First-principles data

[PET-OMat-S (machine-learned potential)] Y2NbVO8 (I-4): V/N = 12.5 Å3/atom
[PET-OMAD-S (machine-learned potential)] Sn4S2SeTe (Cm): V/N = 26.1 Å3/atom
[r2SCAN] orthorhombic copper germanium selenide: V/N = 21.6 Å3/atom; vs expt.: Cu2GeSe3 (Cc): volume = 21.48 Å³/atom (293 K, diffraction)
[PET-OMat-S (machine-learned potential)] CsSnTe2S (P1): V/N = 41.1 Å3/atom
[HISS] BaSe2S (P-421m), -2% uniaxial strain along [100]: V/N = 27.7 Å3/atom
[optB86b-vdW] Zn4SSe3 (P3m1), -1.5% biaxial strain in the (0001) plane: V/N = 21.8 Å3/atom
[MACE-MPA-0 (machine-learned potential)] germanium disulphide (I-42d): V/N = 25.3 Å3/atom; vs expt.: volume = 22.88 Å³/atom (diffraction)
[PBEsol] InBN2 (P-4m2): V/N = 9.9 Å3/atom
[r2SCAN] cobalt digermanide (Cmce): V/N = 14.1 Å3/atom
[r2SCAN] TiRu2RhAl2 (Cmmm): V/N = 13.6 Å3/atom
[PBEsol] MgTi2Zr (P4mm): V/N = 19.3 Å3/atom
[MS-PBEl] CuAl2-type Ta2Ni: V/N = 15.3 Å3/atom; vs expt.: volume = 15.55 Å³/atom (diffraction)
[r2SCAN] MgSc2Pd3 (P4/mmm), at 5 GPa: V/N = 16.5 Å3/atom
[r2SCAN+rVV10] WC-type ZrSe: V/N = 19.9 Å3/atom
[HSE06] cubic rubidium hexaiodotellurate(IV): V/N = 46.0 Å3/atom
[HSE06] inverse perovskite Ca3SnO, +0.75% biaxial strain in the (111) plane: V/N = 22.8 Å3/atom; vs expt.: unstrained Ca3SnO (Pm-3m): volume = 22.59 Å³/atom (diffraction)
[HSE06] Ru2W3C2N3 (P-6m2) (remark: doubtful): V/N = 10.0 Å3/atom
[HSE06+D3] elemental fluorine (P63/m), at 1 GPa (remark: doubtful: the pseudopotential, basis or grid may have caused an error): V/N = 15.4 Å3/atom
[r2SCAN] CsLiSnBr2Cl4 (C2): V/N = 33.9 Å3/atom
[PBEsol] Mg2ZnO3 (P3m1), at 12 GPa: V/N = 10.4 Å3/atom
[HSE06] CsKSb2O4 (C2): V/N = 23.7 Å3/atom
[mBEEF] Pd3In (Pm-3m), -1.6% uniaxial strain along [110]: V/N = 15.7 Å3/atom
[EAM (force field)] AuAg3 (Pmm2): V/N = 17.0 Å3/atom
[r2SCAN+SOC] Fr2PdH6 (Fm-3m): V/N = 21.3 Å3/atom